DFT results

1. ThCr2Si2-type Zn2BaP2: PET-MAD-S 1.6 (machine-learned potential) atomic volume 21.2 A^3/atom [experiment: volume 21.37 Å³/atom (diffraction)]
2. rhombohedral NiCoSi4 in R-3m: GFN1-xTB (tight binding) atomic volume 14.2 A^3/atom
3. cubic BiK3 in Fm-3m, -1% uniaxial strain parallel to [110]: r²SCAN atomic volume 39.7 A^3/atom [experiment: unstrained BiK3 (P63/mmc): volume 45.17 Å³/atom (diffraction)]
4. hexagonal ordered W0.5Mo0.5STe in P-6m2, pressure: 6 GPa: rVV10 atomic volume 20.3 A^3/atom
5. monoclinic ordered LiTa0.5Nb0.5O3 in C2, +2% uniaxial strain parallel to [001]: PET-MAD-S 1.6 (machine-learned potential) atomic volume 12.1 A^3/atom
6. Ba2HfZrO6 in P4/mmm: SevenNet-0 (machine-learned potential) atomic volume 15.1 A^3/atom
7. tetragonal Y2AsPS8 in I-4m2: SevenNet-l3i5 (machine-learned potential) atomic volume 25.5 A^3/atom
8. trigonal ordered Ge0.75Si0.25 in P3m1, -1.5% uniaxial strain parallel to [0001]: GFN1-xTB (tight binding) atomic volume 23.5 A^3/atom
9. tetragonal Ga3Ta2 in P4/m: r²SCAN atomic volume 16.1 A^3/atom
10. tetragonal PbCsBr2Cl in P4/mmm, (110) biaxial strain, ε = +1%: AM05 atomic volume 39.8 A^3/atom
11. trigonal Al2BiLaO6 in P-3m1: MACE-MPA-0 (machine-learned potential) atomic volume 13.4 A^3/atom
12. SbInSe2Te in R3m: SevenNet-0+D3(BJ) (machine-learned potential) atomic volume 27.3 A^3/atom
13. monoclinic ordered Hf0.5Ti0.5O2 in Pc, +0.5% uniaxial strain parallel to [100]: MACE-MPA-0+D3(BJ) (machine-learned potential) atomic volume 10.9 A^3/atom
14. tetragonal ScSr2S3F in I4mm, pressure: 3 GPa: GGA-PBE atomic volume 23.4 A^3/atom
15. orthorhombic TiSi2O6 in C222, (001) biaxial strain, ε = -3%: rigid-ion Morse (force field) atomic volume 15.1 A^3/atom
16. orthorhombic ordered Zr0.5Ti0.5Si in Pmn21, pressure: 2.5 GPa: GGA-PBE atomic volume 16.1 A^3/atom
17. trigonal GaCuSe2 in P3m1: GGA-PBEsol atomic volume 21.8 A^3/atom [experiment: GaCuSe2 (I-42d): volume 21.76 Å³/atom (293 K, diffraction)]
18. rhombohedral Ir3RuO8 in R-3, (11-20) biaxial strain, ε = +1%: MACE-MPA-0 (machine-learned potential) atomic volume 10.3 A^3/atom
19. CsRbGe2Br6 in Pm: r²SCAN atomic volume 37.5 A^3/atom
20. Ga2AlAsSb2 in Imm2: MS2 atomic volume 26.5 A^3/atom
21. rhombohedral MgGaInO4 in R3m: LDA atomic volume 11.5 A^3/atom
22. orthorhombic ordered CdSe0.5S0.25Te0.25 in Pmm2, +1.5% uniaxial strain parallel to [100]: PET-OMAD-S (machine-learned potential) atomic volume 28.7 A^3/atom
23. trigonal ordered In0.5Ga0.5N in P3m1: LDA atomic volume 13.2 A^3/atom
24. W2GeSi3 in Cm, -2.4% biaxial strain in the (001) plane: GGA-PBE atomic volume 13.6 A^3/atom
25. C40 TaSi2: GGA-PBE atomic volume 14.6 A^3/atom [experiment: volume 14.47 Å³/atom (diffraction)]
26. monoclinic Bi4CrMo in C2: PET-OMat-S (machine-learned potential) atomic volume 26.8 A^3/atom
27. hexagonal Sn6Mn6Sc in P6/mmm: GGA-PBE atomic volume 17.4 A^3/atom
28. orthorhombic CuNi in Cmmm: MACE-MPA-0 (machine-learned potential) atomic volume 11.5 A^3/atom
29. Ge-IV: PET-OMAD-S (machine-learned potential) atomic volume 20.9 A^3/atom [experiment: Ge (Fd-3m): volume 22.63 Å³/atom (diffraction)]
30. orthorhombic Fe11TiPr in Imm2: GGA-PBE atomic volume 13.3 A^3/atom
31. rhombohedral Ti2BiLaO6 in R32, pressure: 7.5 GPa: GGA-PBEsol atomic volume 11.6 A^3/atom
32. hexagonal Ag3Pd2Eu in P6322: PBE+U atomic volume 19.4 A^3/atom